Simulation summary

compound  space group  case  experiment  theory  remark  result
CB4Cl6O  R3m  +4.5% shear strain between [11-20] and [0001]  -  TASK  doubtful  electron effective mass 5.28 electron masses
TaNbO5 (tantalum niobium oxide)  P4/nmm, No. 129  -  -  MS-B86bl  -  volume 14.6 Å³ per atom
AgCNS  C2/c  -  volume 18.00 Å³/atom (293 K, diffraction)  GGA-PBEsol  doubtful: it relaxed to a cell whose proportions differ from the given one's by over 8%  volume 17.3 Å³ per atom
ScAg5  C2/m  +2% biaxial strain in the (010) plane  -  HSEsol  -  density of states within about 0.2 eV of the Fermi level 0.388 states/eV per atom; mean in-plane stress, positive in tension 1.016 GPa